DFT results

[PBE0@PBE] SnSSe in C2/m, sheet, 1 layer: calculated smallest direct gap = 2.486 eV
[DFT (PBEsol)] cubic trilithium antimonide, (110) facet, 18.5-Å-thick slab: calculated smallest direct gap = 0.937 eV; vs experimental value: Li3Sb (Fm-3m): smallest direct gap 3.1 eV (film, optical)